Simulation summary

Formula	Symmetry	System	Theory	Remark	Largest spin moment on one atom [μB]	experiment
double perovskite Ba2MnMoO6	Fm-3m	-	HSEsol	-	4.530	ordered moment = 4.04 μB (cubic rock-salt-ordered double perovskite, powder, for Mn, neutron diffraction)
KCr2F7	Cmmm	same cell size and shape as KTi2F7	HSE	-	2.559	-
BiIn2FeO6	R3	-	PBEsol+U	not the ground state	4.135	-
Li3NpS4	Fmmm	-	GGA-PBEsol	doubtful	2.184	-